Computed values

wurtzite magnesium telluride, (10-10) facet, d_slab = 11.9 Å / PBEsol / avg. NN distance rNN: 2.740 angstrom / vertical distance between the film's topmost and bottommost nuclei: 9.759 angstrom / separation of the closest pair of atoms: 2.669 angstrom
Li2RhGa (space group F-43m, no. 216), Au_Rh, site fraction 1/8 / SCAN (remark: doubtful: it includes the strain energy of another functional's geometry) / ΔE_sub: -0.34 eV
RhCo (space group R-3m, no. 166) / LDA / electronic DOS in a window of about ±0.2 eV centered on the Fermi energy: 1.383 states/eV per atom / mean Fermi velocity ⟨vF⟩: 3.363 10⁵ m/s / degree of spin polarisation around EF: -12.41 % / largest on-site spin moment: 1.555 μB
ordered Rb0.5Li0.5F (space group C2/c, no. 15), (001) facet, d_slab = 7.7 Å / PBE (remark: doubtful: it includes the strain energy of another functional's geometry) / specific surface energy: 0.35 J/m²
MgZnO2 (space group C2/m) / PBEsol / mean atomic volume: 9.5 Å³/atom
6H-ZnS (space group P63mc), (10-10) surface, 4.4 Å film / HSE06@PBE / calculated smallest direct gap: 1.826 eV; vs experiment: bulk ZnS (6H, P63mc): band gap 3.84 eV
fcc tin, (311) facet, d_slab = 8.6 Å / r2SCAN / avg. NN distance rNN: 3.062 angstrom / vertical distance between the film's topmost and bottommost nuclei: 6.303 angstrom / separation of the closest pair of atoms: 2.966 angstrom
Li3NbTeS3 (space group R3m, no. 160) / PBEsol / directionally averaged hole effective mass (harmonic mean): 1.781 mₑ / G_VRH: 5.64 GPa / E_Hill: 14.43 GPa / largest normal-mode wavenumber at the simulation cell's Brillouin-zone center: 476.4 cm⁻¹ / enthalpy of mixing ΔH_mix from the P-43m end members Li3NbS4 and Li3NbTe4: -6.579 meV/atom / VRH Poisson's ratio: 0.279
wurtzite InSb (space group P63mc), (11-20) surface, 9.2 Å film / revTPSS / IP: 4.81 eV; vs experiment: InSb (F-43m): ionisation energy 4.9 eV
GaAlNAs (space group R3m, no. 160), (11-20) facet, d_slab = 3.5 Å / PBEsol (remark: doubtful: it includes the strain energy of another functional's geometry) / specific surface energy: 0.35 J/m²
ordered In0.75Al0.25Sb0.625As0.375 (space group C2, no. 5) / PBE / enthalpy of formation: -0.18 eV/atom
ordered Sc0.5In0.5N (space group P4/mmm, no. 123), (110) facet, d_slab = 6.8 Å / PBEsol / specific surface energy: 1.07 J/m²
ordered AlP0.5As0.5 (space group R3m, no. 160), (11-20) facet, d_slab = 3.9 Å / HSE06 / EA: 3.50 eV
ordered Zr0.75Hf0.25Se2 (space group Pmm2, no. 25) / PET-OMat-S+D3(BJ) (machine-learned potential) / mean atomic volume: 25.7 Å³/atom
B3 aluminum antimonide, (110) facet, d_slab = 13.2 Å / RPBE / IP: 4.77 eV; vs experiment: ionisation energy 5.22 eV ((110) face)
B20 CoSi (space group P213), (001) surface, 11.1 Å film / rSCAN / work function: 4.61 eV; vs experiment: CoSi (P213): work function 4.87 eV (polycrystal)
Rb3AgAu2C6N6 (space group P-1) / revPBE / mean atomic volume: 29.3 Å³/atom
Cd2Zn4S3Te3 (space group Cm, no. 8), V_Te[0] (site 1 of 3), supercell of 36 atoms / r2SCAN / average outward movement of the atoms coordinating the defect site: -0.079 angstrom / maximum change in position of a host atom: 1.183 angstrom
cubic tungsten(VI) oxide / RPBE / mean atomic volume: 14.2 Å³/atom; vs experiment: WO3 (P21/c): volume 13.22 Å³/atom (diffraction)
titanium disulfide (space group I-42d, no. 122), (110) facet, d_slab = 7.6 Å / PBE (remark: doubtful: the cells may differ in a second way, such as a distortion that only some of them made, so their differences needn't come from the stated change) / IP: 6.69 eV
Sc5GaN6 (space group P-3m1, no. 164), F_i[0], 48 atoms per supercell, pure elements as reference / r²SCAN+D3(BJ)-ATM (remark: doubtful: it includes the strain energy of another functional's geometry) / formation energy E_f: -0.83 eV
LuInScAlO6 (space group R3, no. 146) / BLYP / calculated energy band gap: 3.02 eV
scrutinyite (lead dioxide), (100) facet, d_slab = 7.6 Å / PBEsol / avg. NN distance rNN: 2.113 angstrom / vertical distance between the film's topmost and bottommost nuclei: 7.290 angstrom / separation of the closest pair of atoms: 2.073 angstrom
MgZnCd4Te6 (space group Cm, no. 8) / PBEsol / directionally averaged hole effective mass (harmonic mean): 0.190 mₑ / enthalpy of mixing ΔH_mix from the Imm2 end members MgCd2Te3 and ZnCd2Te3: 1.557 meV/atom